At the r²SCAN level, CeHfN2 (R-3m) shows an average volume per atom of 13.5 A^3/atom.
In experiments on VO(AsO4) (P21/c), the volume is 11.92 Å³/atom (298 K, diffraction). According to r²SCAN, VO(AsO<sub>4</sub>) (Cc, No. 9) has an average volume per atom of 12.5 A^3/atom.
At the r²SCAN level, Sc<sub>2</sub>CBr (P6<sub>3</sub>/mmc, No. 194) shows an average volume per atom of 17.0 A^3/atom.
At the r²SCAN level, Ni<sub>5</sub>Be<sub>4</sub>Te (P4/nmm, No. 129) shows an average volume per atom of 11.4 A^3/atom.
According to HSE06, LiY<sub>7</sub>Cu<sub>16</sub>O<sub>32</sub> (P1, No. 1) has an average volume per atom of 10.8 A^3/atom.
At the r²SCAN level, ZnAl<sub>2</sub>As<sub>2</sub>Te (Cc, No. 9) shows an average volume per atom of 24.6 A^3/atom.
At the r²SCAN level, Ni<sub>2</sub>TiSb (Fm-3m, No. 225) shows an average volume per atom of 14.0 A^3/atom.
At the r²SCANh level, LuBiO3 (R3c) shows an average volume per atom of 15.3 A^3/atom.
According to r²SCAN, Rb<sub>7</sub>Pb<sub>4</sub>O<sub>12</sub> (P-1, No. 2) has an average volume per atom of 21.6 A^3/atom.
Experiment gives RbLiO (Pnma) a volume of 17.11 Å³/atom (diffraction). At the HSE06 level, RbLiO (I41/acd) shows an average volume per atom of 16.6 A^3/atom.
According to r²SCAN, HgPt<sub>4</sub>Te<sub>3</sub> (R-3m, No. 166) has an average volume per atom of 23.2 A^3/atom.
According to r²SCAN+rVV10, Lu<sub>4</sub>SbAs<sub>3</sub>H (Cm, No. 8) (NM calculation) has an average volume per atom of 21.5 A^3/atom.
According to r²SCAN, La<sub>3</sub>Y<sub>2</sub>Hf<sub>5</sub>N<sub>10</sub> (R-3m, No. 166) has an average volume per atom of 13.8 A^3/atom.
At the r²SCAN level, Ba<sub>7</sub>Sr<sub>6</sub>Cd(O<sub>2</sub>)<sub>14</sub> (P-1, No. 2) shows an average volume per atom of 15.7 A^3/atom.
At the HSE06+D3 level, Li<sub>2</sub>Al<sub>2</sub>Te<sub>3</sub>Se (C2, No. 5) shows an average volume per atom of 26.3 A^3/atom.
According to r²SCAN, Ti<sub>20</sub>C<sub>16</sub>N<sub>3</sub> (P4/m, No. 83) (NM calculation) has an average volume per atom of 10.3 A^3/atom.
At the r²SCAN level, Cr<sub>2</sub>W<sub>8</sub>N<sub>11</sub> (Cmmm, No. 65) shows an average volume per atom of 11.3 A^3/atom.
At the r²SCAN level, Ca<sub>2</sub>Y<sub>3</sub>Ni<sub>10</sub>Al<sub>2</sub> (Imm2, No. 44) shows an average volume per atom of 16.2 A^3/atom.
According to r²SCAN+rVV10, Mg<sub>2</sub>SnSiAs<sub>4</sub> (I-4, No. 82) has an average volume per atom of 25.2 A^3/atom.
Experiment gives SrGa2Si2O8 (C2/c) a volume of 13.97 Å³/atom (diffraction). At the r²SCAN level, SrGa<sub>2</sub>Si<sub>2</sub>O<sub>8</sub> (C2/c, No. 15) shows an average volume per atom of 14.1 A^3/atom.
In the lab, ZrTe (P-6m2) shows a volume of 23.68 Å³/atom (diffraction). According to r²SCAN+rVV10, ZrTe (I4<sub>1</sub>md, No. 109) has an average volume per atom of 24.1 A^3/atom.
According to r²SCAN, AlZr<sub>3</sub>Ge<sub>2</sub>Se<sub>3</sub> (Pmmn, No. 59) has an average volume per atom of 19.3 A^3/atom.
According to r²SCAN, Rb<sub>3</sub>Nb<sub>8</sub>O<sub>12</sub> (I4mm, No. 107) has an average volume per atom of 14.9 A^3/atom.
At the r²SCAN+rVV10 level, AgCuCdSnSe<sub>4</sub> (I-4, No. 82) shows an average volume per atom of 25.8 A^3/atom.
At the r²SCAN level, Na<sub>2</sub>BaO<sub>2</sub> (P-3m1, No. 164) shows an average volume per atom of 16.8 A^3/atom.
At the r²SCAN level, Ag<sub>2</sub>HgSiO<sub>4</sub> (Cc, No. 9) (NM calculation) shows an average volume per atom of 14.2 A^3/atom.
At the r²SCAN level, YZr<sub>3</sub>N<sub>5</sub> (Cm, No. 8) shows an average volume per atom of 13.9 A^3/atom.
According to r²SCAN, Be8B2Cl5F17 (Pmm2) has an average volume per atom of 17.0 A^3/atom.
According to r²SCAN+rVV10, RbPt<sub>3</sub>In<sub>5</sub>Ga (Pmmn, No. 59) has an average volume per atom of 24.3 A^3/atom.
At the r²SCAN level, LiGdSiO<sub>4</sub> (P4<sub>1</sub>22, No. 91) shows an average volume per atom of 11.4 A^3/atom.
Experimentally, SnSe (Fm-3m) has a volume of 27.27 Å³/atom (diffraction). At the r²SCAN+rVV10 level, rock-salt SnSe (Fm-3m) shows an average volume per atom of 26.8 A^3/atom.
According to r²SCAN, Bi3PtGe2O11 (Pnnn) has an average volume per atom of 11.7 A^3/atom.